When Ga3Al5N8 [#156] (P3m1 site ordering, fraction of unlike pairs = 38%) is calculated with PBEsol, the average volume per atom is 10.8 Å³ per atom. We ran PBE+D3 on Al4Te2SeS [#156] ((0001) in-plane biaxial strain of +3%) and found that its average volume per atom is 28.5 Å³ per atom. We ran PBE on InBPBi [#25] and found that its average volume per atom is 23.4 Å³ per atom. When AlLaFe2O6 [#146] is calculated with PBEsol, the average volume per atom is 10.8 Å³ per atom. We ran LDA on GeBr4 [P21/c] (+3% biaxial strain in the (001) plane) and found that its average volume per atom is 31.8 Å³ per atom. As measured, unstrained GeBr4 (P21/c) has a volume of 34.68 Å³/atom (93 K, diffraction). We ran LDA on Ge3Si [R3m] and found that its average volume per atom is 21.6 Å³ per atom. We ran PBE on Ga3AlAs4 [P3m1] and found that its average volume per atom is 23.7 Å³ per atom. We ran PBEsol on PdPtGeSi [#6] ((001) in-plane biaxial strain of -1%) and found that its average volume per atom is 15.3 Å³ per atom. When SrSc2SnO6 [R32] is calculated with rigid-ion Morse (force field), the average volume per atom is 12.8 Å³ per atom. We ran MACE-MPA-0 (machine-learned potential) on FeAl2 [Pmmm] and found that its average volume per atom is 15.2 Å³ per atom. When Cu [I4/mmm] is calculated with MACE-MPA-0 (machine-learned potential), the average volume per atom is 12.1 Å³ per atom. In the lab, Cu (Fm-3m) shows a volume of 11.83 Å³/atom (diffraction). When Al2AsP [#156] is calculated with PET-MAD-S 1.6 (machine-learned potential), the average volume per atom is 21.7 Å³ per atom.